DFT results

PBEsol gives RuSbS (P21/c) (-0.75% [010] uniaxial strain) (remark: doubtful) an effective mass of electrons of 0.61 m_e.
PBEsol gives ordered Ga0.5Al0.5Sb (P-4m2) a calculated band gap of 0.29 eV.
PBEsol predicts that Mg4CdPdAs4 (Pm) has a near-Fermi-level density of states (DOS, window half-width ≈ 0.2 eV) of 0.296 states/eV per atom.
LDA gives PbZnBiCl (P-6m2) (+2% biaxial (0001) strain at constant perpendicular cell length) a calculated band gap of 0.00 eV.
PET-OMAD-S (machine-learned potential) gives ordered Zr0.5Ti0.5Si (Cmmm) (remark: without LO-TO splitting) an ω_max(Γ) of 358 1/cm.
PBEsol gives ordered Zr0.25Ti0.75Si (Pmmm) (+2% [100] uniaxial strain) an a-axis length of 3.758 Å, a lattice constant b of 4.211 Å, a unit-cell edge length c of 7.605 Å, a density ρ of 4.790 g cm⁻³, an average distance from each atom to its closest neighbor of 2.650 Å and a minimum first-shell distance around Ti of 2.620 Å.
PBEsol predicts that ZrTaInC (P-6m2) has a cell volume per atom of 16.3 Å³/atom.
PBEsol predicts that ordered Ga0.75Al0.25As (Cm) (+4.5% [001] uniaxial strain) has an effective mass of electrons of 0.04 m_e.
MACE-MPA-0 (machine-learned potential) gives WMoCSi (P3m1) (remark: without LO-TO splitting) an ω_max(Γ) of 505 1/cm.
HSE06@PBE predicts that sinoite (disilicon dinitride oxide) (+2.4% (010) biaxial strain) has a calculated band gap of 6.06 eV.
PBE predicts that Au2BiCl (R3m) has a ΔHf of 0.10 eV per atom.
PET-MAD-S 1.6 (machine-learned potential) gives TaNb2C3 (Immm) a bulk modulus K of 230 GPa.
PBEsol+D3(BJ)+SOC gives ordered AlSb0.25As0.75 (P-43m) a hole effective mass (harmonic mean over directions) of 0.178 m_e.
PBE0@PBE gives strontium oxide (SrO) (P63/mmc) (initial structure: wurtzite) a calculated lowest direct bandgap of 4.908 eV. Experiment gives SrO (NaCl structure, Fm-3m) a smallest direct gap of 5.79 eV (2 K, at X).
GFN1-xTB (tight binding) predicts that ordered Si0.5Sn0.5 (Pmma) (-1% [010] uniaxial strain) has a total energy per atom referenced to zero strain of 0.542 meV/atom and a uniaxial stress σ (positive in tension) of -0.633 GPa.
PET-OMAD-S (machine-learned potential) gives niobium nitride (NbN) (Fm-3m) a ΔHf of -1.18 eV per atom. As measured, NbN (phase not stated) has a formation enthalpy of -59 kcal/mol (298 K).
r2SCAN gives ScPb2BiO6 (Pmm2) (remark: doubtful: the gap is so narrow that the bands may be inverted) a hole effective mass (harmonic mean over directions) of 0.648 m_e.
PBE predicts that ScTe2Sb3Se (R3m) (-1% (10-10) biaxial strain) has a total energy per atom referenced to zero strain of 1.158 meV/atom and a direction-averaged in-plane stress σip (positive for tension) of -0.637 GPa.
PBE gives GeZr3O8 (Amm2) a density ρ of 5.764 g cm⁻³, an average distance from each atom to its closest neighbor of 1.970 Å, an a-axis length of 3.632 Å, a lattice constant b of 6.930 Å, a unit-cell edge length c of 10.86 Å and a mean distance d_avg of the 4 nearest atoms from the Ge site of 1.913 Å.
LDA gives GaB4N3As2 (Cm) a hole effective mass (harmonic mean over directions) of 0.487 m_e.
revPBE predicts that SrAu5 (P6/mmm) has a near-Fermi-level density of states (DOS, window half-width ≈ 0.2 eV) of 0.375 states/eV per atom.
PBEsol gives Zr3Sn (Fm-3m) (at the lattice parameters of Ti3Sn) a near-Fermi-level density of states (DOS, window half-width ≈ 0.2 eV) of 0.996 states/eV per atom and an average electron speed at the Fermi level of 3.302 10⁵ m/s.
GFN1-xTB (tight binding) predicts that zirconium diselenide (ZrSe2) (P21/c) has a shear modulus (VRH average) of 26.25 GPa, a VRH Young's modulus of 66.10 GPa, a νH of 0.259, a polycrystalline longitudinal sound velocity of 3.690 km/s and a polycrystalline shear wave velocity of 2.104 km/s.
PBE predicts that rock-salt indium antimonide (Fm-3m) has a cell volume per atom of 29.1 Å³/atom. As measured, InSb (F-43m) has a volume of 33.85 Å³/atom (diffraction).
MACE-MPA-0 (machine-learned potential) predicts that LiCrRu2 (Fm-3m) has a ΔHf of 0.11 eV per atom.
PET-MAD-S 1.6 (machine-learned potential) gives CuAlTi2O6 (R3) a cell volume per atom of 9.8 Å³/atom.
PBEsol predicts that TaNb2P3 (I4/mmm) (at 4 GPa) has an a-axis length of 3.526 Å, a unit-cell edge length c of 14.98 Å, a density ρ of 8.199 g cm⁻³, an average distance from each atom to its closest neighbor of 2.471 Å, a minimum first-shell distance around P of 2.465 Å and a longest P–neighbour distance in the first coordination sphere of 2.551 Å.
PBE gives rhombohedral AgBiSe2 (R-3m) (-2.4% biaxial strain in the (11-20) plane) a total energy per atom referenced to zero strain of 7.707 meV/atom and a direction-averaged in-plane stress σip (positive for tension) of -2.058 GPa.
CHGNet 0.3.0 (machine-learned potential) gives B3 aluminum arsenide (+1% biaxial (001) strain at constant perpendicular cell length) (remark: without LO-TO splitting) an ω_max(Γ) of 237 1/cm. In experiments on unstrained AlAs (zinc blende, F-43m), the highest zone-centre phonon is 363 cm⁻¹ (Raman).
PBE+D3 predicts that CaCd2S3 (Cmmm) has a ΔHf of -0.88 eV per atom.
PBE0 predicts that ordered Ge0.75Sn0.25 (P63mc) (remark: doubtful: the step to a band edge, which was taken from another method's bands, may not hold here) has a calculated band gap of 0.23 eV.
LDA predicts that a 2D sheet of PtSSe (strained +1.5% along both in-plane axes) has an E_vac − E_VBM of 6.08 eV.